Simulation summary

orthorhombic MgCuSe$_{2}$(100) (space group Pmn2$_{1}$, #31), 4.0 Å thick film | PBEsol | electronic DOS in a window of about ±0.2 eV centered on the Fermi energy 0.640 states/eV per atom
rhombohedral In$_{2}$NAs(11$\bar{2}$0) (space group R3m, #160), 5.8 Å thick film | SevenNet-0 (machine-learned potential) | surface energy per unit area 0.3 J m-2
monoclinic Pd$_{6}$NiPtGe$_{4}$Si$_{4}$ (space group Cm, #8) | PBE (remark: doubtful: it includes the strain energy of another functional's geometry) | formation energy from the elements -0.5 eV atom⁻¹
AgAlO2 (space group P63/mmc), Si substituting for Al, 1 in 8 | PBEsol | cell length a 2.860 Å | lattice constant c 12.41 Å | avg. dopant–NN distance (6 neighbors) 1.827 Å | ΔV$_{atom}$/V$_{atom}$ 0.384 %
MgHgSe2 (space group R3m), (11-20) surface, 10.7 Å film | r2SCAN+D3(BJ) (remark: doubtful: it includes the strain energy of another functional's geometry) | surface energy per unit area 0.5 J m-2
monoclinic ordered WS$_{0.5}$Se$_{1.5}$ (space group C2/m, #12), nanosheet, 1 layer thick | optB88-vdW | hole conductivity effective mass (directional harmonic mean) 0.455 mₑ
trigonal ordered W$_{0.5}$Mo$_{0.5}$N(11$\bar{2}$0) (space group P3m1, #156), 7.3 Å thick film | PBEsol | electronic DOS in a window of about ±0.2 eV centered on the Fermi energy 0.470 states/eV per atom
MnP-type platinum monosilicide | PET-OMAD-S (machine-learned potential) | atomic volume 15 A^3/atom; vs experiment: volume = 14.95 Å³/atom (diffraction)
n = 2 Ruddlesden–Popper Sr$_{3}$Ti$_{2}$O$_{7}$, yttrium-on-strontium substitution (Y$_\text{Sr}$) (12-fold site), 1 out of 6 | PBE (remark: doubtful: the moment doesn't fit the electron count, so bands are partly filled on this k-mesh) | net μ$_{spin}$ per cell 0.727 μ_B | largest atomic spin magnetic moment 0.124 μ_B
tetragonal ordered Sr$_{0.5}$Ba$_{0.5}$H$_{2}$ (space group P4/mmm, #123), neutral strontium antisite on the barium site (Sr$_\text{Ba}$), 24-atom host supercell, chemical potentials taken from the elemental phases | MACE-MPA-0 (machine-learned potential) | defect formation energy -0.2 eV
monoclinic ordered Ge$_{0.5}$Si$_{0.5}$O$_{2}$ (space group P2$_{1}$, #4), nitrogen-on-oxygen substitution (N$_\text{O}$) (site 1 of 4), 1 out of 16 | LDA | net μ$_{spin}$ per cell 1 μ_B | largest atomic spin magnetic moment 0.545 μ_B
tetragonal ordered GaP$_{0.8}$Sb$_{0.2}$(100) (space group I$\bar{4}$m2, #119), 5.9 Å thick film | PBEsol | surface energy per unit area 0.8 J m-2